First-principles data

Compound & Symmetry & System & experiment & Theory & Remark & Result \\
\hline
hexagonal niobium diboride & - & - & resistivity = 32 μΩ cm (300 K), resistivity = 32 μΩ cm (AlB2 type, 298 K), electron–phonon coupling constant = 0.36 (polycrystal, by McMillan's formula, McMillan formula from calorimetric Tc and Debye temperature) & DFT (PBEsol) & - & resistivity from phonons at 300 K (in the basal plane) 8.622 μΩ cm; resistivity from phonons at 300 K (along c) 8.386 μΩ cm; electron-phonon coupling constant λ 0.683; electrons' mean free path at 300 K 7.677 nm \\
TiP2O6F2 & P-3m1 & - & - & r2SCAN+D3(BJ) & doubtful & mean electron mass 1.48 m_e \\
Ta2CoRu5 & I4/mmm & 1.5 GPa & - & HSE06 hybrid DFT & without LO-TO splitting & top optical phonon 255 cm-1 \\
double perovskite Ba2FeWO6 & Fm-3m & - & - & DFT (PBEsol) & - & lowest optical phonon at the zone centre (negative if imaginary) 118.5 cm⁻¹ \\